compound & symmetry & system & expt. & functional & remark & result \\
\hline
B6N3As2P & #157 & (10-10)-oriented surface, slab thickness = 4.5 Å & - & DFT (PBE) & - & work function 5.27 eV \\
pyrochlore indium germanate & - & point defect Bi_Ge, 1 out of 8 & - & r2SCAN meta-GGA & - & lattice constant a 9.872 Å; mean distance from the doped site to its 6 nearest neighbours 2.204 Å; change in volume per atom 4.095 % \\
GaAl4PAs4 & #160 & (11-20)-oriented surface, slab thickness = 6.0 Å & - & PBEsol0 & - & calculated smallest direct gap 1.626 eV \\
GaAlN2 & P3m1 & Sc substituting for Al (site 2 of 2), 1 in 8 & - & HSEsol & - & calculated widest gap near the Fermi level 4.010 eV; calculated gap between filled and empty levels 4.010 eV \\
TiCu2Al & #99 & (110)-oriented surface, slab thickness = 10.3 Å & - & DFT (PBEsol) & - & density of states within about 0.2 eV of the Fermi level 0.752 states/eV per atom \\
BN & P-6m2 & - & BN (cubic, F-43m): shear modulus 405 GPa (polycrystal, 298 K, binderless sintered, grain size 2-12 um); BN (phase not stated): Young's modulus 82.7 GPa (ceramic, 294 K, 0 to 5% porosity) & r2SCAN+rVV10 & - & shear modulus (Hill average) 102.8 GPa; Young's modulus (Hill average) 250.8 GPa; elastic constant C11 935.9 GPa; elastic constant C12 206.7 GPa; elastic constant C13 -1.21 GPa; elastic constant C33 42.80 GPa \\
NiPd & #166 & (11-20)-oriented surface, slab thickness = 8.1 Å & - & DFT (PBE) & - & mean distance to the nearest neighbour 2.521 Å; distance between the film's outermost nuclei 6.818 Å; shortest distance between two atoms 2.423 Å \\
Pd4SiGe3 & #6 & - & - & AM05 & - & density of states within about 0.4 eV of the Fermi level 0.273 states/eV per atom \\
ScInN2 & #123 & (110)-oriented surface, slab thickness = 6.8 Å & - & DFT (PBEsol) & - & surface energy 1.06 J/m2 \\
Be3ZnSTeSe2 & #8 & - & - & r2SCAN+rVV10 & - & mean electron mass 0.32 m_e \\
Mo3SeS5 & - & 2D form & - & DFT (PBEsol) & doubtful & electron affinity 4.39 eV \\
platinum(II) sulfide (PtS) & - & (101)-oriented slab, approximately 9 Å thick, with O on the outermost S sites & - & SCAN & - & calculated smallest direct gap 0.622 eV \\
MgCdZnS3 & #156 & point defect Te_S (next to 3 Cd and 3 Zn), 1 out of 12 & - & HSE06 hybrid DFT & doubtful: the step to a band edge, which was taken from another method's bands, may not hold here & calculated widest gap near the Fermi level 0.927 eV; calculated gap between filled and empty levels 0.927 eV \\
NbMoAs4 & C2/m & (100) surface, 16.8 Å film & - & DFT (PBEsol) & - & density of states within about 0.2 eV of the Fermi level 0.476 states/eV per atom \\
anti-CdCl2-type diyttrium carbide & - & (11-20)-oriented surface, slab thickness = 3.6 Å & - & DFT (PBE) & - & surface energy 1.09 J/m2 \\
Na2TaO3 & #12 & point defect Ca_Na (site 2 of 3), 1 out of 12 & - & r2SCAN meta-GGA & - & substitution energy -0.21 eV \\
RbNaTiF6 & #216 & (110)-oriented surface, slab thickness = 9.0 Å & - & DFT (PBE) & - & mean distance to the nearest neighbour 2.033 Å; distance between the film's outermost nuclei 8.664 Å; shortest distance between two atoms 1.825 Å \\
cupric oxide (CuO) & - & 2D form & - & PBE+D3 & - & density of states within about 0.4 eV of the Fermi level 0.455 states/eV per atom \\
Ga2TeSSe & Cc & - & - & MACE-MPA-0 (machine-learned potential) & - & energy of formation -0.51 eV/atom \\
Ga2S2Te & #109 & - & - & DFT (PBEsol) & - & lattice constant a 7.080 Å; lattice constant c 10.16 Å \\
CuPt-ordered Ga2PAs & - & (11-20)-oriented surface, slab thickness = 3.9 Å & - & DFT (PBE) & - & ionization energy 5.39 eV \\
ZrSi2-type hafnium disilicide & - & - & - & r2SCAN meta-GGA & - & density of states within about 0.4 eV of the Fermi level 0.222 states/eV per atom \\
TiTaAl6 & #65 & point defect Zr_Ti, 1 out of 4 & - & DFT (PBEsol) & - & substitution energy -0.20 eV \\
LuSc2N3 & #71 & (010)-oriented surface, slab thickness = 6.9 Å & - & LAK & doubtful: it includes the strain energy of another functional's geometry & surface energy 1.28 J/m2 \\
alpha-germanium monosulfide & - & - & a = 10.481, b = 3.646, c = 4.299 Å (diffraction, on the paper's own axes), density 4.24 g/cm³ (single crystal, 298 K) & rev-vdW-DF2 & - & lattice constant a 10.60 Å; lattice constant b 3.688 Å; lattice constant c 4.279 Å; density 4.157 g/cm³; mean distance to the nearest neighbour 2.458 Å; mean spacing of the layers 5.301 Å \\
hcp rhenium & - & - & a = 2.76, c = 4.46 Å (hcp, 298 K), density 21.04 g/cm³ (hexagonal close-packed) & DFT (PBEsol) & - & lattice constant a 2.750 Å; lattice constant c 4.441 Å; density 21.26 g/cm³; mean distance to the nearest neighbour 2.730 Å; shortest distance between two atoms 2.730 Å \\
HfTiC2 & #166 & neutral point defect v_Hf, 28-atom host supercell, chemical potentials taken from the elemental phases & - & DFT-LDA & - & defect formation energy 9.42 eV \\
B2AsSb & #160 & point defect S_As, x_S = 14.3% & - & DFT (PBEsol) & doubtful: the k-points may have missed a band edge, or a crossing of bands & calculated widest gap near the Fermi level 0.589 eV \\
molybdenum ditelluride (MoTe2) & #11 & 2D form, 2 monolayers & - & PBE+D3(BJ) & - & mean distance to the nearest neighbour 2.732 Å; height between the outermost atoms 10.88 Å; mean spacing of the layers 6.755 Å \\
HfWN2 & P-6m2 & - & - & DFT (PBE) & - & bulk modulus 294 GPa \\
IrSi2 & #225 & (111)-oriented surface, slab thickness = 13.1 Å & - & DFT-LDA & - & density of states within about 0.2 eV of the Fermi level 0.469 states/eV per atom \\
Ga5N4As & #8 & - & - & PBE+D3(BJ) & - & density of states within about 0.4 eV of the Fermi level 0.052 states/eV per atom \\